Within SevenNet-0 (machine-learned potential), C1 Fe2 N1 Ti4 [P-3m1] is found to have a volume of 12.0 Å³/atom. MgNi2Si [P63/mmc] was studied in GGA-PBEsol, where its volume equals 13.1 Å³/atom. Within GGA-PBEsol, Cu1 Na3 O2 [Ibam] (-0.8% biaxial strain in the (001) plane) is found to have a lattice constant a of 5.239 Å, a lattice constant b of 10.37 Å, a lattice constant c of 5.946 Å, a density of 3.383 g/cm³, a mean distance to the nearest neighbour of 2.094 Å and a shortest distance from Cu to its first shell of neighbours of 1.865 Å. Hf3Ti2N5 [R-3m] (-1.6% biaxial strain in the (0001) plane) was studied in GGA-PBE, where its strain normal to the (0001) plane equals 1.263 %. Mo3 S5 Se3 Ta1 [Pm] (-0.75% uniaxial strain along [001]) was studied in PBE+D3(BJ), where its volume equals 18.4 Å³/atom. Within r²SCAN0, In1 N6 Sc5 [Cmmm] is found to have a calculated band gap of 2.45 eV. As3 Au1 [P4/mmm] was studied in GGA-PBEsol, where its formation energy equals 0.10 eV/atom. Fe2S3 (ferric sulfide) [R-3c] (+3% uniaxial strain along [0001], other dimensions held) was studied in GGA-PBE, where its calculated band gap equals 0.00 eV. Ni3 Pt1 Si4 [Pm] (+0.5% biaxial strain in the (001) plane) was studied in GFN1-xTB (tight binding) (remark: doubtful: it relaxed to a cell whose proportions differ from the given one's by over 8%), where its energy relative to the unstrained cell equals 0.163 meV/atom and its mean in-plane stress, positive in tension equals 0.501 GPa. As measured, C (Fd-3m) has a band gap of 5.6 eV (diamond, 300 K). C (carbon) [Fd-3m] was studied in PBEsol0, where its calculated band gap equals 5.95 eV. In1 N4 Sc2 Y1 [P2/m] was studied in r²SCAN+D3(BJ), where its hole mass (harmonic mean over directions) equals 0.441 m_e, its shear modulus (Hill average) equals 133.1 GPa and its Young's modulus (Hill average) equals 325.6 GPa. Within GGA-PBE, Zn3InGaO6 [R3m] is found to have a lattice constant a of 3.378 Å, a lattice constant c of 42.36 Å, a density of 5.672 g/cm³ and a mean distance to the nearest neighbour of 2.013 Å. In the lab, Al2 Ga1 N3 (alloy, P63mc) shows a band gap of 4.87 eV (film, optical transmittance and reflectance). Al2 Ga1 N3 [P63mc] was studied in HSE, where its calculated band gap equals 4.34 eV. Within GGA-PBEsol, Cd2 F1 P1 [R-3m] is found to have a volume of 17.6 Å³/atom. Within GGA-PBE, WNb3S7Se [P3m1] (remark: doubtful: it includes the strain energy of another functional's geometry) is found to have a formation energy of -1.00 eV/atom. CuAu-ordered GaAlN2 [P-4m2] (-1% biaxial strain in the (110) plane) was studied in SevenNet-l3i5 (machine-learned potential), where its volume equals 11.1 Å³/atom.